{"formula": "Al3BP4", "sg": "P-43m", "xc": "PBEsol", "volume [Å³/atom]": 18}
{"formula": "wurtzite SiC", "case": "under biaxial strain of +1.6% in the (11-20) plane", "xc": "PBEsol", "volume [Å³/atom]": 11, "experimental value": "unstrained SiC (P63mc): volume = 10.34 Å³/atom (diffraction)"}
{"formula": "zinc-blende InP", "sg": "F-43m", "case": "+2% biaxial strain in the (110) plane", "xc": "PBEsol", "volume [Å³/atom]": 26, "experimental value": "unstrained InP (F-43m): volume = 25.03 Å³/atom (diffraction)"}
{"formula": "rock-salt NaF", "xc": "LDA", "volume [Å³/atom]": 11, "experimental value": "volume = 12.49 Å³/atom (341 K, diffraction)"}
{"formula": "Cs2GeF6", "sg": "Fm-3m", "xc": "PBEsol", "volume [Å³/atom]": 20, "experimental value": "volume = 20.18 Å³/atom (diffraction)"}
{"formula": "YPtP", "sg": "F-43m", "xc": "PBEsol", "volume [Å³/atom]": 20}
{"formula": "TiSiC2", "sg": "P-4m2", "case": "-2.4% biaxial strain in the (110) plane", "xc": "PET-MAD-S 1.6 (machine-learned potential)", "volume [Å³/atom]": 11}
{"formula": "B2 PdCu", "sg": "Pm-3m", "xc": "r2SCAN", "volume [Å³/atom]": 13, "experimental value": "volume = 13.34 Å³/atom (diffraction)"}
{"formula": "T2-MgAl2C2", "xc": "PBEsol", "volume [Å³/atom]": 11, "experimental value": "volume = 11.49 Å³/atom (298 K, diffraction)"}
{"formula": "SrPbTe2", "sg": "P4/mmm", "xc": "PET-OMAD-S (machine-learned potential)", "volume [Å³/atom]": 35}
{"formula": "α-Li3Sb", "xc": "PBE", "volume [Å³/atom]": 20, "experimental value": "volume = 19.88 Å³/atom (diffraction)"}
{"formula": "Mg2Si", "sg": "Fm-3m", "xc": "PET-OMAD-S (machine-learned potential)", "volume [Å³/atom]": 21, "experimental value": "volume = 21.34 Å³/atom (diffraction)"}